| Compound | Space group | System | Theory | Remark | Result | measured |
|---|---|---|---|---|---|---|
| marcasite-type OsSb2 | - | +1% strain applied along the [100] axis | PET-OMat-S (machine-learned potential) | - | E_strain 1.204 meV atom⁻¹; σ (uniaxial, tension positive) 1.805 GPa | - |
| orthorhombic Sn2PI | Pmc21, no. 26 | (100) biaxial strain, ε = -1.5% | r2SCAN+rVV10 | doubtful: it includes the strain energy of another functional's geometry | E_strain 1.742 meV atom⁻¹ | - |
| SnSi3CGe3 | Cm | +0.75% uniaxial strain along [010] | GFN1-xTB (tight binding) | - | E_strain 0.248 meV atom⁻¹; σ (uniaxial, tension positive) 0.668 GPa | - |
| rhombohedral CdZnTe2 | R3m, no. 160 | (0001) biaxial strain, ε = -1.5% | MACE-MPA-0 (machine-learned potential) | without LO-TO splitting | highest-frequency Γ mode without LO–TO splitting 160 1/cm | - |
| hexagonal BP | P-6m2, no. 187 | (0001) biaxial strain, ε = -2% | rev-vdW-DF2 | doubtful | E_strain 21.87 meV atom⁻¹ | - |
| κ-Co3AlC | Pm-3m | - | r²SCAN | - | theoretical bandgap 0.00 eV | - |
| rhombohedral NaAlNBr | R3m, no. 160 | - | PET-MAD-S 1.6 (machine-learned potential) | - | mean atomic volume 23.4 A^3/atom | - |
| HfTiS4 | P21/m | - | MACE-MPA-0 (machine-learned potential) | - | bulk modulus K 73 GPa | - |
| orthorhombic GaVS4 | Cmmm, no. 65 | at 10 GPa | r²SCAN | - | theoretical bandgap 0.00 eV | - |
| rhombohedral Mg2Cd3Te5 | R3m, no. 160 | +2% strain applied along the [0001] axis | r²SCAN | - | mean lateral strain ε_lat -0.552 % | - |
| Sb3GaSe4Te2 | - | isolated sheet, biaxially strained in plane by +3% | GGA-PBE | doubtful | E_vac − E_CBM 4.50 eV | - |
| WVSe4 | P-6m2 | - | HSE | - | max. atomic spin moment ms 1.159 μ_B | - |
| trigonal Li3Cu3PAs | P3m1, no. 156 | - | r²SCAN | doubtful: it includes the strain energy of another functional's geometry | formation energy per atom -0.41 eV atom⁻¹ | - |
| monoclinic LiGaS2 | Cm, no. 8 | - | GGA-PBE | doubtful: it includes the strain energy of another functional's geometry | energy per atom referenced to the Pna21 atomic arrangement 120.5 meV atom⁻¹ | - |
| hexagonal SiC | P-6m2, no. 187 | +3.6% (0001) biaxial strain, out-of-plane dimension fixed | rev-vdW-DF2 | without LO-TO splitting | highest-frequency Γ mode without LO–TO splitting 867 1/cm | unstrained SiC (3-layer polytype, F-43m): highest zone-centre phonon = 795 cm⁻¹ (Raman) |
| trigonal Mg2SSe | P3m1, no. 156 | at 10 GPa | GGA-PBE | - | ρ 3.496 g/cm3; mean nearest-neighbour distance 2.421 angstrom; mean first-shell distance at the Mg site 2.498 angstrom | - |
| orthorhombic CdSb | Pbca, no. 61 | - | r2SCAN+D4 | - | theoretical bandgap 0.36 eV | band gap = 0.48 eV (orthorhombic) |
| monoclinic Li2VCrO4 | C2/m, no. 12 | +3% strain applied along the [001] axis | LDA | - | net magnetic moment μ 0.00 μB per atom | - |
| cubic CaCl2 | Fm-3m, no. 225 | - | GW (G0W0 from PBE) | - | theoretical bandgap 7.38 eV | CaCl2 (Pnnm): band gap = 10.5 eV (single crystal, XPS and quantum yield) |
| cubic Ag4NBr | P-43m, no. 215 | - | GGA-PBEsol | - | average electron effective mass 0.24 m₀ | - |
| cubic Rb2Te | - | - | PET-MAD-S 1.6 (machine-learned potential) | - | lowest zone-centre optic mode frequency (negative when imaginary) 72.78 1/cm | - |
| rhombohedral Al4P3As | R3m, no. 160 | - | MACE-MPA-0 (machine-learned potential) | - | bulk modulus K 94 GPa | - |
| monoclinic Ba2Al4AsP3 | P21, no. 4 | -1.5% strain along [100], no Poisson relaxation | PBE+D4 | - | mh* (harmonic average over directions) 0.722 m₀; E_strain 1.630 meV atom⁻¹; σ (uniaxial, tension positive) -1.464 GPa | - |
| C7Si5 | P3m1 | - | GGA-PBEsol | - | ρ 3.332 g/cm3; mean nearest-neighbour distance 1.777 angstrom; unit cell dimension a 2.603 angstrom; lattice constant c 19.07 angstrom; average distance from the C site to its 4 nearest neighbors 1.646 angstrom | - |
| Al2PAs | Pm | - | GGA-PBE | - | total (electronic + ionic) dielectric constant 11.0 | - |
| PrBi2O4Cl | P4/mmm | - | HSE | - | max. atomic spin moment ms 1.804 μ_B | - |
| monoclinic Sn3GeO8 | C2/m, no. 12 | (001) biaxial strain, ε = -3% | GGA-PBEsol | - | longest Sn bond length in the first coordination shell 2.083 angstrom; lattice strain Δd/d0 of the (001) planes 3.716 % | - |
| trigonal TaMo3N4 | P-3m1, no. 164 | - | MACE-MPA-0 (machine-learned potential) | without LO-TO splitting | highest-frequency Γ mode without LO–TO splitting 589 1/cm | - |
| hexagonal Mg2Ag3In3 | P-6m2, no. 187 | (0001) biaxial strain, ε = -2.4% | PET-OMat-S (machine-learned potential) | - | mean atomic volume 20.5 A^3/atom | - |
| kagome LuMn6Sn6 | P6/mmm, no. 191 | moments aligned ferromagnetically | GGA-PBE | - | formation energy per atom -0.13 eV atom⁻¹ | - |
| Zr2W2C3 | R3m | +0.5% biaxial strain in the (0001) plane | r²SCAN | - | unit cell dimension a 3.181 angstrom; lattice constant c 30.58 angstrom; ρ 10.89 g/cm3; mean nearest-neighbour distance 2.198 angstrom; shortest W–neighbor distance in the first coordination shell 2.112 angstrom; longest W bond length in the first coordination shell 2.140 angstrom | - |
| HfTi2VO8 | P-4m2 | +3.6% biaxial strain in the (001) plane | GGA-PBEsol | - | unit cell dimension a 3.948 angstrom; lattice constant c 9.285 angstrom; ρ 5.201 g/cm3; mean nearest-neighbour distance 1.945 angstrom; shortest V–neighbor distance in the first coordination shell 1.883 angstrom; longest V bond length in the first coordination shell 1.990 angstrom | - |